Within rVV10, TiMo3S4Te4 (P3m1) (-0.5% uniaxial strain along [11-20]) is found to have a cell volume per atom of 23 Å³ per atom.

orthorhombic KTaO₃ (#65) was studied in B3LYP, where its calculated smallest direct gap equals 4.712 eV. As measured, KTaO3 (Pm-3m) has a smallest direct gap of 4.15 eV (295 K, spectroscopic ellipsometry).